Ca2InN(021) (space group No. 63) by r2SCAN+rVV10 → surface energy 0.93 J/m2
HfGe2N4 (space group No. 166), without spin polarization by r2SCAN+rVV10 → density 7.60 g/cm³, cohesive energy 5.59 eV/atom
Zr6CCl12 (space group No. 148) by r2SCAN+rVV10 → density 3.82 g/cm³, cohesive energy 5.14 eV/atom
Sr2MgGe2 (space group Cmcm) by r²SCAN → net magnetic moment 0.00 μB/atom
MgCuAl2 (space group No. 63) by r²SCAN → volume 16.2 Å³/atom; vs experiment: volume 16.55 Å³/atom (diffraction)
KMo3Se3 (space group P63/m) by GGA-PBE → formation energy -0.72 eV/atom
Li5O2(OH) (space group No. 11), element: Li, temperature: 600, vacancies: 2 by PET-MAD corrected by r2SCAN, by classical dynamics → activation energy of Li's diffusion with 2% of its sites empty, in dynamics under a potential corrected by DFT 0.59 eV
Tl2AlTeI3 (space group No. 4) by r2SCAN with spin-orbit coupling → band gap with spin-orbit coupling in r2SCAN 1.47 eV